Simulation summary

MACE-MPA-0 (machine-learned potential) gives Pd2KH (space group No. 227) a shear modulus (Hill average) of 16.63 GPa, a Young's modulus (Hill average) of 45.73 GPa, an elastic constant C11 of 79.68 GPa, an elastic constant C12 of 51.74 GPa, an elastic constant C44 of 18.68 GPa and a Poisson's ratio (Hill average) of 0.375.
As measured, unstrained LaTaO4 (Cmc21) has a volume of 13.63 Å³/atom (diffraction). r2SCAN+SOC gives lanthanum tantalate (space group No. 36) (+3% biaxial strain in the (100) plane) a volume of 14.3 Å³ per atom.
PBEsol predicts that GaCr (space group No. 63) has a net moment of 0.40 μB per atom.
r²SCAN predicts that SrAl2S2Se2 (space group Cccm) has a density of 3.389 g/cm³, a mean distance to the nearest neighbour of 2.431 Å, a lattice constant a of 6.094 Å, a lattice constant b of 10.75 Å, a lattice constant c of 10.88 Å and a mean distance from the Al site to its 4 nearest neighbours of 2.333 Å.
vdW-DF2 predicts that CdMg2CaO4 (space group No. 65) (+1.5% biaxial strain in the (001) plane) has a volume of 13.0 Å³ per atom.
PBEsol gives CaO (space group P63/mmc) (+1.5% biaxial strain in the (0001) plane) an energy relative to the unstrained cell of 5.046 meV/atom and a mean in-plane stress, positive in tension of 3.895 GPa.
PBEsol gives Sr4TeSe3 (space group P4/mmm) an elastic constant C13 of 13.31 GPa, an elastic constant C33 of 100.5 GPa, an elastic constant C44 of 19.15 GPa, a Poisson's ratio (Hill average) of 0.237, a longitudinal speed of sound in a polycrystal of 4.058 km/s and a transverse speed of sound in a polycrystal of 2.381 km/s.
r²SCAN predicts that PdW8 (space group No. 139) has a lowest optical phonon at the zone centre (negative if imaginary) of 78.54 cm⁻¹.
PBEsol predicts that ordered Sn0.5Ge0.5O2 (space group No. 47) (+1.5% uniaxial strain along [100]) has a volume of 10.9 Å³ per atom.
PBEsol gives GaTa2 (space group No. 139) a volume of 16.7 Å³ per atom.
PET-OMat-S (machine-learned potential) predicts that TaV2TiSi4 (space group No. 25) (remark: without LO-TO splitting) has a top optical phonon of 425 cm⁻¹.
PBEsol predicts that FeLuNO (space group No. 123) has a volume of 11.4 Å³ per atom.
r²SCAN gives NiCu3 (space group Pm-3m) (on the lattice of PtCu3) a mean distance to the nearest neighbour of 2.605 Å and a mean distance from the Ni site to its 12 nearest neighbours of 2.605 Å.
In experiments on unstrained SnCa3O (Pm-3m), the volume is 22.59 Å³/atom (diffraction). optB88-vdW predicts that inverse perovskite SnCa3O (+1.5% biaxial strain in the (111) plane) has a volume of 22.7 Å³ per atom.
Experiment gives LaCrO3 (perovskite, Pnma) an ordered moment of 2.8 μB (for Cr). PBEsol predicts that rhombohedral lanthanum chromite (remark: not the ground state) has a highest zone-centre vibration of the computed cell of 693.5 cm⁻¹ and a largest spin moment on one atom of 2.420 μB.
HSE06 predicts that Ga4BAs5 (space group I-4) has a theoretical smallest direct gap of 1.905 eV.